Simulation summary

[MS2] tetragonal BaSrOSe (P4/mmm) (remark: doubtful): reciprocal of the direction-averaged inverse hole effective mass = 1.053 m0
[optB88-vdW] tetragonal MgCdTe₂ (I4̄2d): energy relative to the R3m phase = -0.25 meV per atom
[GGA-PBE] monoclinic NbVO₅ (Cc), +4.5% axial strain in the [001] direction: lattice constant a = 12.31 Å, lattice parameter b = 4.805 Å, c lattice constant = 5.840 Å, ρ = 4.433 g/cm³, nearest-neighbor distance averaged over all atoms = 1.776 Å, smallest first-neighbour distance of niobium = 1.814 Å
[GGA-PBE] monoclinic In₂AlAsSb₂ (C2/m): mean atomic volume = 27.1 Å3/atom
[PET-MAD-S 1.6 (machine-learned potential)] rhombohedral In₂Ga₂Sb₃F₃ (R3) (remark: without LO-TO splitting): highest optical phonon frequency at Γ = 399 cm^-1
[HSE] rhombohedral Mn₂ZrTiO₆ (R3) (remark: not the ground state): theoretical band gap = 2.31 eV
[r²SCAN] NbTiN2 (P4/mmm), on the lattice of HfTiN2: Debye characteristic temperature from elastic data = 714.3 K
[GGA-PBE] rhombohedral Ti₃VC₂N₂ (R3m), -4.5% (0001) biaxial strain, out-of-plane dimension fixed: average DOS within approximately ±0.2 eV of the Fermi level = 0.362 states/eV per atom
[GGA-PBE] cubic FeMn₂Sn (Fm3̄m): net spin moment = 2.03 μ_B/atom [expt.: FeMn2Sn (alloy, P63/mmc): saturation moment per atom = 1.045 μB (5 K, neutron powder diffraction)]
[MACE-MPA-0 (machine-learned potential)] cubic calcium metasilicate (Pm3̄m), lattice fixed to that of PbSiO₃: bulk modulus B0 = 102 GPa [expt.: CaSiO3 (cubic perovskite, Pm-3m): bulk modulus = 232 GPa (extrapolated to zero pressure, with K' = 4.8, multiple-anvil P-V-T)]
[WC] trigonal In₂GaAs₂Sb (P3m1), lattice fixed to that of In₂GaP₂Sb: average DOS within approximately ±0.2 eV of the Fermi level = 0.071 states/eV per atom
[GGA-PBEsol] orthorhombic B₃P₂N (Cmc2₁): longitudinal wave speed cL in a polycrystal = 11.97 km s⁻¹, aggregate shear-wave velocity VS = 7.652 km s⁻¹, Debye characteristic temperature from elastic data = 1179 K